{"formula": "Ge2NiRu", "sg": "#4", "xc": "SevenNet-l3i5 (machine-learned potential)", "volume [Å³ per atom]": 14.0}
{"formula": "Ga3AlO6", "sg": "R3", "case": "+1.6% biaxial strain in the (0001) plane", "xc": "GFN1-xTB (tight binding)", "volume [Å³ per atom]": 10.5}
{"formula": "monoclinic aluminum orthoniobate", "sg": "#12", "case": "+1% uniaxial strain along [001]", "xc": "CHGNet 0.3.0 (machine-learned potential)", "volume [Å³ per atom]": 12.3}
{"formula": "O5TaV", "sg": "#26", "xc": "PBEsol+U", "volume [Å³ per atom]": 15.7, "observed": "O5TaV (Pnma): volume 16.19 Å³/atom (diffraction)"}
{"formula": "Mo2NbSe8W", "sg": "#25", "case": "+1.5% biaxial strain in the (010) plane", "xc": "GFN1-xTB (tight binding)", "volume [Å³ per atom]": 19.4}
{"formula": "AsP7V2", "sg": "#9", "xc": "PBE", "volume [Å³ per atom]": 16.4}
{"formula": "KO3Pd2", "sg": "#166", "case": "+1% biaxial strain in the (0001) plane", "xc": "PBE", "volume [Å³ per atom]": 17.6, "observed": "unstrained KO3Pd2 (R-3m): volume 16.66 Å³/atom (293 K, diffraction)"}
{"formula": "rhombohedral yttrium oxide fluoride", "sg": "#166", "case": "+2.4% biaxial strain in the (0001) plane", "xc": "PBEsol", "volume [Å³ per atom]": 13.1, "observed": "unstrained YOF (R-3m): volume 13.10 Å³/atom (diffraction)"}
{"formula": "C2Ge2Si3Sn", "sg": "#6", "xc": "SevenNet-0 (machine-learned potential)", "volume [Å³ per atom]": 16.6}
{"formula": "B2CoNi", "sg": "#31", "case": "-1.5% uniaxial strain along [100]", "xc": "PET-OMat-S (machine-learned potential)", "volume [Å³ per atom]": 7.8}
{"formula": "CdF3Li", "sg": "#221", "xc": "PET-MAD-S 1.6 (machine-learned potential)", "volume [Å³ per atom]": 9.9}
{"formula": "monoclinic potassium chlorostannate", "xc": "MACE-MPA-0+D3(BJ) (machine-learned potential)", "volume [Å³ per atom]": 27.6, "observed": "K2SnCl6 (P4/mnc): volume 27.61 Å³/atom (diffraction)"}